{"compound": "rhombohedral Eu4N2HBr", "space_group": "R-3m, rhombohedral", "method": "r2SCAN meta-GGA", "volume [A^3/atom]": 19.8}
{"compound": "monoclinic CrRuBr6", "space_group": "P2/m, monoclinic", "method": "r²SCAN+U+rVV10", "heat of formation [eV/atom]": -0.70}
{"compound": "monoclinic MgAlSiN3", "space_group": "P2_1, monoclinic", "method": "r2SCAN meta-GGA", "magnetization M [μ_B/atom]": 0.00}
{"compound": "triclinic SrSe2O5", "space_group": "P-1, triclinic", "method": "r²SCAN+rVV10", "shear modulus [GPa]": 22, "elastic modulus (E) [GPa]": 54}
{"compound": "tetragonal TaO2F", "space_group": "P4/mmm, tetragonal", "method": "r2SCAN meta-GGA", "mass per unit volume [g/cm3]": 6.37, "cohesive energy (E_coh) [eV/atom]": 6.75}
{"compound": "Li4Ge", "space_group": "P213", "method": "r2SCAN meta-GGA", "heat of formation [eV/atom]": -0.34}
{"compound": "tetragonal BaCu4Al4", "space_group": "I4/m, tetragonal", "system": "nonmagnetic calculation", "method": "r2SCAN meta-GGA", "mass per unit volume [g/cm3]": 5.07, "cohesive energy (E_coh) [eV/atom]": 3.81, "total density of states (TDOS) at E_F [per eV per atom]": 0.182}
{"compound": "Fe2O(AsO4)", "space_group": "C2/c", "method": "r²SCANh", "r2SCANh band gap [eV]": 0.70}
{"compound": "tetragonal Mo3P", "space_group": "I-42m, tetragonal", "method": "DFT (PBE)", "shear modulus [GPa]": 102, "elastic modulus (E) [GPa]": 271}
{"compound": "BiMgS2Br", "space_group": "C2/m", "method": "r2SCAN meta-GGA", "volume [A^3/atom]": 24.1}
{"compound": "tetragonal BaMn2GaBi", "space_group": "I4mm, tetragonal", "method": "a learned potential, which relaxed it where DFT didn't", "MLIP equilibrium volume V_0 [A^3/atom]": 25.66, "MLIP formation energy of the MLIP-relaxed structure [eV/atom]": -0.315, "ML-predicted energy above hull at the ML-relaxed geometry [meV atom⁻¹]": 188}
{"compound": "NaOCN", "space_group": "Fdd2", "method": "DFT (PBE)", "shear modulus [GPa]": 5.9, "elastic modulus (E) [GPa]": 15}
{"compound": "CaH(NH2)", "space_group": "I41md", "system": "ion: Ca, by: vacancy, directions: 1", "method": "a learned potential (on structures that it relaxed and DFT didn't)", "ML-potential V_Ca hopping barrier E_mig for the easiest percolating pathway [eV]": 0.48}
{"compound": "monoclinic RbCoF4", "space_group": "P2_1/c, monoclinic", "method": "r²SCAN+U", "maximum local magnetic moment [μ_B]": 3.09, "spontaneous magnetization [T]": 0.00, "lowest energy among non-FM spin configurations, referenced to FM [meV per magnetic atom]": -77}
{"compound": "monoclinic CuF2", "method": "HSE06 hybrid DFT", "calculated band gap [eV]": 4.75}
{"compound": "monoclinic NiF3", "space_group": "C2/m, monoclinic", "method": "r²SCAN+U", "volume [A^3/atom]": 15.1}
{"compound": "orthorhombic Rb2Zn3Te4", "space_group": "Ibam, orthorhombic", "method": "r²SCAN+rVV10", "magnetization M [μ_B/atom]": 0.00}
{"compound": "orthorhombic CaIBr", "space_group": "Pnma, orthorhombic", "method": "r²SCAN+rVV10", "heat of formation [eV/atom]": -2.07}
{"compound": "tetragonal LiMnGaAs2", "space_group": "P-4m2, tetragonal", "method": "r2SCAN meta-GGA", "heat of formation [eV/atom]": -0.50}
{"compound": "pseudobrookite-type FeTi2O5", "method": "r²SCAN+U", "calculated band gap [eV]": 1.47}
{"compound": "hexagonal LuRu3B2", "space_group": "P6/mmm, hexagonal", "method": "DFT (PBE)", "magnetization M [μ_B/atom]": 0.00}
{"compound": "monoclinic KCuBr3", "space_group": "P2_1/c, monoclinic", "method": "r²SCAN+rVV10", "magnetization M [μ_B/atom]": 0.00}
{"compound": "LaPtAu", "space_group": "P4/nmm", "method": "r²SCAN+rVV10", "bulk modulus [GPa]": 107}
{"compound": "hexagonal Hf3Co2RhSn3", "space_group": "P-62m, hexagonal", "method": "r2SCAN meta-GGA", "volume [A^3/atom]": 17.9}
{"compound": "hexagonal Mn3Se2S", "space_group": "P-62m, hexagonal", "method": "r²SCAN+rVV10", "heat of formation [eV/atom]": -0.98}
{"compound": "As3PTe2S3", "space_group": "P21/m", "method": "r²SCAN+D4", "mass per unit volume [g/cm3]": 3.91}
{"compound": "monoclinic C2HO2NS2", "space_group": "P2_1/c, monoclinic", "method": "r²SCAN+D4", "calculated band gap [eV]": 3.32}
{"compound": "tetragonal RbAuBr3", "space_group": "I4/mmm, tetragonal", "method": "r²SCAN+rVV10", "volume [A^3/atom]": 32.4, "experiment": "RbAuBr3 (C2/m): volume 33.93 Å³/atom (diffraction)"}
{"compound": "hexagonal BaSrZn2Sn2", "space_group": "P-6m2, hexagonal", "method": "r2SCAN meta-GGA", "heat of formation [eV/atom]": -0.60}
{"compound": "orthorhombic Er7Si2Po2", "space_group": "Imm2, orthorhombic", "method": "r2SCAN meta-GGA", "remark": "4f moments left out", "magnetization M [μ_B/atom]": 0.17}
{"compound": "VCo6Be16", "space_group": "Fd-3m", "system": "no spin", "method": "r2SCAN meta-GGA", "mass per unit volume [g/cm3]": 4.42, "cohesive energy (E_coh) [eV/atom]": 4.03, "total density of states (TDOS) at E_F [per eV per atom]": 0.91}
{"compound": "trigonal CrAsO3", "space_group": "P-31c, trigonal", "method": "r²SCAN+rVV10", "magnetization M [μ_B/atom]": 0.00}